DFT (r2SCAN) gives AgGaTe2 in I-42d a bulk elastic modulus of 46 GPa. In the lab, it shows a bulk modulus of 41.2 GPa (by x-ray diffraction under pressure, on a powder).